DFT results

| Compound | Space group | System | observed | Theory | Remark | Calculated smallest valence-to-conduction band gap at the same k-point [eV] |
|---|---|---|---|---|---|---|
| In₅AlAs₆ | P3m1, trigonal | - | - | B3LYP | - | 0.704 |
| GaAlSb2 | R3m | - | - | GW (G₀W₀@PBE) | - | 0.947 |
| AgAuF₄ | I4/mcm, tetragonal | cell parameters taken from NaAuF₄ | - | HSE06@PBE | - | 3.075 |
| CdZn₂O₃ | Cm, monoclinic | under uniaxial strain of +2.25% in the [100] direction | - | PBE+D3 | - | 0.354 |
| Zr₃SiO₈ | P4̄3m, cubic | - | - | HSE06@PBE | - | 5.968 |
| BiSbSe₃ | - | nanosheet | - | r2SCAN | doubtful | 1.288 |
| Al₄As₃Sb | R3m, rhombohedral | +3.6% biaxial strain in (101̄0), no Poisson relaxation | - | PBE | - | 0.353 |
| CdZn₄S₅ | I4̄m2, tetragonal | cell parameters taken from CdZn₄Se₅ | CdZn4S5 (alloy, F-43m): band gap 3.25 eV (film, 190 nm, optical absorption) | mBJ | - | 2.969 |
| defect chalcopyrite ZnGa₂Se₄ | - | - | band gap 2.2 eV (defect chalcopyrite, 298 K, approximate) | HSE06@PBE | - | 2.207 |
| GeSiO₄ | P321, trigonal | - | - | SCAN | - | 4.599 |
| CdZnTe₂ | P4̄m2, tetragonal | - | - | HSE06@PBE | - | 1.453 |
| Mg₅Cd₃Se₈ | P222, orthorhombic | - | - | HSE06@PBE | - | 2.649 |
| KZn₂BO₃Cl₂ | R32, rhombohedral | (0001)-plane biaxial strain: +0.8% | - | HSE06@PBE | - | 6.072 |
| t-ZrO₂ | - | - | ZrO2 (tetragonal, P42/nmc): smallest direct gap 5.87 eV (film, nanostructure, 5 nm layers in Al2O3 nanolaminate, Al2O3 absorption subtracted, optical transmission and reflection) | PBEsol | doubtful | 4.095 |
| BaSrZrSnO₆ | P4₂/m, tetragonal | - | - | r2SCAN | - | 4.793 |
| CuSbPBr | P3m1, trigonal | cell parameters taken from CuSbPI | - | r2SCANh | - | 0.845 |
| HgCl₂ | I4̄2d, tetragonal | - | HgCl2 (Pnma): band gap 4.4 eV | HSE06@PBE | - | 3.408 |
| Ag₂La₂Si₃O₁₀ | I4/mmm, tetragonal | - | - | PBE0 | - | 3.896 |
| Cu2InAlO4 | C2/m | -0.5% uniaxial strain along [100] | - | LDA | - | 1.246 |
| Cs₃FBr₂ | P6̄m2, hexagonal | - | - | r2SCAN | - | 4.749 |
| rock-salt TlCl | Fm-3m | - | TlCl (CsCl structure, Pm-3m): smallest direct gap 3.41 eV (4.2 K, X6+ to X6-) | HSE06@PBE | - | 2.853 |
| In₂AlP₂As | I4̄m2, tetragonal | - | - | PBE0@PBE | - | 2.230 |
| Sc₄AlN₅ | I4/mmm, tetragonal | under 7.5 GPa | - | r2SCAN | - | 0.400 |
| calcite-type InBO₃ | R3̄c, rhombohedral | -1.5% biaxial strain in (0001), no Poisson relaxation | - | PBEsol | - | 3.601 |
| Mg₃Zn₂S₅ | Immm, orthorhombic | under uniaxial strain of -3% in the [010] direction | - | HSE06@PBE | - | 2.183 |
| PbGe₂SeTe₂ | P3m1, trigonal | - | - | PBEsol | - | 0.469 |
| Cs₂LiVS₄ | Fddd, orthorhombic | under uniaxial strain of +1.2% in the [010] direction | - | PBE | - | 1.635 |
| B₄P₂AsSb | Cm, monoclinic | - | - | PBE | - | 1.024 |
| Ca2HfZrS6 | R3 | at 8 GPa | - | B3LYP | - | 2.741 |
| InAl2P3 | P3m1 | on the lattice of InAl2As3 | - | GW (G₀W₀@PBE) | - | 1.681 |
| Al7P6As | Cm | - | - | PBE | - | 1.781 |
| spinel MgRh₂O₄ | - | (111)-plane biaxial strain: -1% | - | PBE | - | 1.103 |